Computed values

SrBi2S6 (space group P-31m) / DFT (PBEsol) / volume 27.3 Å3/atom
monoclinic Ge2HfNbTaZr (space group C2/c) / mBEEF / volume 18.0 Å3/atom
rhombohedral Al5As4Sb (space group R3m) / HISS / volume 23.9 Å3/atom
33R-SiC (space group R3m), -1.5% biaxial strain in the (0001) plane / DFT (r2SCAN) / volume 10.1 Å3/atom [experiment: unstrained SiC (P3m1): volume 10.34 Å³/atom (diffraction)]
1T-SnSe2 (space group P-3m1), +0.75% uniaxial strain along [1-100] / rVV10 / volume 27.1 Å3/atom [experiment: unstrained SnSe2 (P-3m1): volume 25.64 Å³/atom (diffraction)]
tetragonal Cu2Ti3 (space group I4/mmm) / DFT (r2SCAN) / volume 14.7 Å3/atom
tetragonal Au3MnS4 (space group I-42m) / MACE-MPA-0 (machine-learned potential) (remark: doubtful: it relaxed to a cell whose proportions differ from the given one's by over 8%) / volume 21.5 Å3/atom
orthorhombic AlGa2N4Sc (space group Amm2), +0.75% uniaxial deformation along [100] / MACE-MPA-0 (machine-learned potential) / volume 12.1 Å3/atom
hexagonal CuNiSb2Sr2 (space group P-6m2), (0001) biaxial strain, ε = +1.2% / DFT (PBEsol) / volume 25.3 Å3/atom
orthorhombic Al2NiRu2Ti (space group Cmmm) / PET-OMat-S (machine-learned potential) / volume 13.5 Å3/atom
tetragonal BaIn3Mg (space group I-4m2) / DFT (PBEsol) / volume 28.5 Å3/atom
monoclinic Ag2Au3 (space group C2/m), at 8 GPa / hybrid DFT (HSE06) / volume 16.6 Å3/atom